Q: What does DFT-PBEsol give for wurtzite-stannite MgCu2SiSe4 (uniaxial strain ε = +1% along [010])?
A: The hole mass (harmonic mean over directions) is 0.379 m_e, the energy relative to the unstrained cell is 0.411 meV/atom and the uniaxial stress, positive in tension is 0.632 GPa.

Task: estimate the r²SCAN+D3(BJ) result for C10H10Cl2CdN6O2 (P-1) (remark: doubtful).
Answer: hole mass (harmonic mean over directions) 2.335 m_e

Task: estimate the r²SCAN+rVV10 result for Ta4Os2NiPdSn4 (I-4) (+1.5% biaxial strain in the (001) plane) (remark: doubtful).
Answer: hole mass (harmonic mean over directions) 0.462 m_e

Q: What does DFT-r2SCAN give for Rb3NbO8 (I-42m) (remark: doubtful)?
A: The hole mass (harmonic mean over directions) is 4.468 m_e.

Q: What does r²SCAN+D3(BJ) give for silane (SiH4) (I-43m) (-1.6% equibiaxial strain in (111)) (remark: doubtful)?
A: The hole mass (harmonic mean over directions) is 1.308 m_e.

Q: What does DFT (LDA) give for rock salt sodium chloride (Fm-3m) (+2.25% equibiaxial strain in (110))?
A: The hole mass (harmonic mean over directions) is 1.165 m_e, the energy relative to the unstrained cell is 3.133 meV/atom and the mean in-plane stress, positive in tension is 1.255 GPa.

Q: What does DFT-PBEsol give for Al4SiO8 (C2/m) (-2.4% equibiaxial strain in (001))?
A: The hole mass (harmonic mean over directions) is 4.216 m_e, the energy relative to the unstrained cell is 13.39 meV/atom and the mean in-plane stress, positive in tension is -8.724 GPa.

Task: estimate the rev-vdW-DF2 result for ordered MoSe0.25Te1.75 (P3m1) (-3.6% equibiaxial strain in (0001)) (remark: doubtful: two programs disagree under rev-vdW-DF2).
Answer: hole mass (harmonic mean over directions) 0.808 m_e

Q: What does DFT-r2SCAN give for Mg2Sb2O7 (P-1) (remark: doubtful)?
A: The hole mass (harmonic mean over directions) is 2.438 m_e.

Task: estimate the DFT (LDA) result for C18H4I4N4S4 (P-1) (at a pressure of 6 GPa).
Answer: hole mass (harmonic mean over directions) 1.010 m_e

Task: estimate the DFT-PBEsol result for Ir2Sn2SeS (Pc) (-2.4% equibiaxial strain in (010)).
Answer: hole mass (harmonic mean over directions) 0.344 m_e, energy relative to the unstrained cell 20.16 meV/atom and mean in-plane stress, positive in tension -7.200 GPa

Task: estimate the DFT-PBEsol result for BaSrZn4O6 (C2/m) (remark: doubtful).
Answer: hole mass (harmonic mean over directions) 1.017 m_e

Task: estimate the LAK result for Pd2PtHg2O8 (C2/m).
Answer: hole mass (harmonic mean over directions) 2.727 m_e

Q: What does DFT-PBEsol give for AuAlSiO4 (I-4)?
A: The hole mass (harmonic mean over directions) is 3.983 m_e.

Q: What does DFT-r2SCAN give for β-iron disilicide (-1.5% equibiaxial strain in (100)) (remark: doubtful: two programs disagree under PBEsol)?
A: The hole mass (harmonic mean over directions) is 0.254 m_e.
Measurements on unstrained FeSi2 (Cmce) find a hole mass of 0.9 m_e (multi-band fit to Udono's measured conductivity).

Task: estimate the DFT-PBEsol result for LiSeAsS (Cm) (+0.5% biaxial strain in the (100) plane).
Answer: hole mass (harmonic mean over directions) 0.223 m_e and median energy of the optical transitions 1.135 eV

Task: estimate the rVV10 result for C7H4Br2S (P21/m) (remark: doubtful).
Answer: hole mass (harmonic mean over directions) 3.191 m_e

Q: What does rVV10 give for chlorine (Cl) (Pbca)?
A: The hole mass (harmonic mean over directions) is 1.996 m_e.

Q: What does HLE16 give for Au2C2N2SeS (Pm) (remark: doubtful)?
A: The hole mass (harmonic mean over directions) is 1.430 m_e.

Task: estimate the r²SCAN+D3(BJ) result for SiCl2F3I (Cmce).
Answer: hole mass (harmonic mean over directions) 1.408 m_e

Q: What does mBJ give for calcium tetraborate (CaB4O7) (Cmcm) ((001)-plane biaxial strain: +3.6%, cell clamped out of plane)?
A: The hole mass (harmonic mean over directions) is 3.464 m_e.

Q: What does OFR2 give for cesium hexafluorotantalate (CsTaF6) (R-3m) (remark: doubtful)?
A: The hole mass (harmonic mean over directions) is 5.839 m_e.

Q: What does SCAN give for InGaAl3P5 (R3m) ((0001)-plane biaxial strain: +3.6%, cell clamped out of plane)?
A: The hole mass (harmonic mean over directions) is 0.318 m_e, the energy relative to the unstrained cell is 34.12 meV/atom and the mean in-plane stress, positive in tension is 6.465 GPa.

Task: estimate the r²SCAN+rVV10 result for BaAl2ZrO6 (P21/c) (at 5 GPa).
Answer: hole mass (harmonic mean over directions) 1.488 m_e

Q: What does rev-vdW-DF2 give for ordered GaTe0.25Se0.75 (Cm) (uniaxially strained by +2.4% along [010], zero transverse strain)?
A: The hole mass (harmonic mean over directions) is 0.140 m_e, the energy relative to the unstrained cell is 3.520 meV/atom and the uniaxial stress, positive in tension is 1.850 GPa.

Task: estimate the WC result for Tl2GeClBr3 (Immm).
Answer: hole mass (harmonic mean over directions) 0.129 m_e

Task: estimate the DFT-HSE06 result for ScMnCl5 (C2/c).
Answer: hole mass (harmonic mean over directions) 2.113 m_e and largest spin moment on one atom 4.511 μB

Task: estimate the DFT-PBEsol result for ordered Ge0.125Si0.875 (P-4m2).
Answer: hole mass (harmonic mean over directions) 0.205 m_e

Q: What does WC give for HgPbS2 (P-4m2) (remark: doubtful)?
A: The hole mass (harmonic mean over directions) is 1.014 m_e.

Q: What does DFT-r2SCAN give for a sheet of WMoS3Te (+3.2% biaxial strain in its plane)?
A: The hole mass (harmonic mean over directions) is 1.533 m_e, the energy relative to the unstrained cell is 28.77 meV/atom and the mean in-plane stress, positive in tension is 4.511 N/m.

Q: What does r²SCAN+D3(BJ) give for ScHSSe (Cmc21) ((010)-plane biaxial strain: +3%, cell clamped out of plane) (remark: doubtful)?
A: The hole mass (harmonic mean over directions) is 0.772 m_e.

Task: estimate the SCAN+rVV10 result for magnesium cyanamide (MgCN2) (R-3m) (-1% equibiaxial strain in (11-20)).
Answer: hole mass (harmonic mean over directions) 1.181 m_e